DFT results

FeCu2Sn4 [I4/mmm] by HSE03 (remark: without LO-TO splitting) -> highest optical phonon frequency at Γ 182 cm⁻¹
Al5GaP5As [Cm], (001) in-plane biaxial strain of -2% by r²SCAN -> E_strained − E_unstrained 9.996 meV per atom, average of the two in-plane principal stresses (tension taken as positive) -3.896 GPa
BiTlLi2O4 [I-42m] by GAM (remark: doubtful: it relaxed to a cell whose proportions differ from the given one's by over 8%) -> minimum optical phonon frequency ω_min at the Γ point (imaginary modes negative) 81.43 cm⁻¹, average high-frequency dielectric constant 6.307, n_avg (long-wavelength limit, mean over directions) 2.511, birefringence n∥ − n⊥ relative to the optic axis -0.377
Ga2Pd2ScY [P-3m1] by PBEsol -> resistivity–mean free path product in the basal plane 14.72 10⁻¹⁶ Ω m², ρλ along the c-axis 9.266 10⁻¹⁶ Ω m², polycrystalline Poisson's ratio ν (Hill average) 0.326, longitudinal sound velocity vl (polycrystalline) 4.631 km s⁻¹, transverse acoustic velocity vT in polycrystalline form 2.353 km s⁻¹, Debye temperature from elastic constants 298.9 K
Al6N2P2SbAs [P1] by r²SCAN -> enthalpy of formation -0.67 eV atom⁻¹
B3PAsSb [Cm] by PBEsol -> bulk modulus K 135 GPa
VFe3O6 [R3] by PBEsol (remark: not the ground state) -> bulk modulus K 186 GPa
Zr3Mo3C4 [C2] by AM05 -> mean atomic volume 13.0 Å3/atom
CdPt2In [Pmm2] by PET-OMat-S (machine-learned potential) -> enthalpy of formation -0.36 eV atom⁻¹
Ga5P2As2Sb [R3m] by GW (G₀W₀@HSE06) -> calculated band gap Eg 0.95 eV
InBi [P4/nmm] by rVV10 -> mean atomic volume 31.8 Å3/atom; vs lab value: volume = 29.88 Å³/atom (diffraction)
Ga2Re2YC [P4/mmm], keeping the YMn2Ga2C lattice by HSE06 -> minimum optical phonon frequency ω_min at the Γ point (imaginary modes negative) 70.34 cm⁻¹
TaSnS3Se [P3m1] by r²SCAN+rVV10 -> enthalpy of formation -0.82 eV atom⁻¹
ZnCdSeTe [Pmm2], (001) in-plane biaxial strain of +2% by Stillinger-Weber (force field) -> mean atomic volume 28.5 Å3/atom
AlGa3As3Sb [R3m], [0001]–[1-100] shear strain: +2.4% by PBEsol -> minimum optical phonon frequency ω_min at the Γ point (imaginary modes negative) 40.09 cm⁻¹
CsAg2F3 [Immm] by SevenNet-0+D3(BJ) (machine-learned potential) -> enthalpy of formation -1.52 eV atom⁻¹
CsGeSe3 [P-1], keeping the CsSnSe3 lattice by PBEsol (remark: doubtful) -> average high-frequency dielectric constant 6.685, n_avg (long-wavelength limit, mean over directions) 2.586
MgAg2SiS4 [I-4] by PBEsol -> directionally averaged hole effective mass (harmonic mean) 1.095 m0, polycrystalline shear modulus in the Voigt-Reuss-Hill approximation 17.78 GPa, E_VRH 49.03 GPa, elastic constant C11 83.64 GPa, elastic constant C12 59.72 GPa
ZrSn2F8 [C2/m], (001) in-plane biaxial strain of -2.4% by optB88-vdW -> calculated band gap Eg 3.79 eV
Zn2AlGa3O8 [R-3m] by HSE06 -> calculated band gap Eg 4.74 eV
Al2La6O [Fm-3m] by HISS -> mean atomic volume 29.5 Å3/atom
CoRuSc2 [Fm-3m] by r²SCAN -> enthalpy of formation -0.44 eV atom⁻¹
chalcopyrite MgGeAs2, external pressure of 2 GPa by HSE06 -> calculated lowest direct bandgap 1.711 eV
PdMoTi2 [P4/mmm] by HSE06 -> minimum optical phonon frequency ω_min at the Γ point (imaginary modes negative) 101.5 cm⁻¹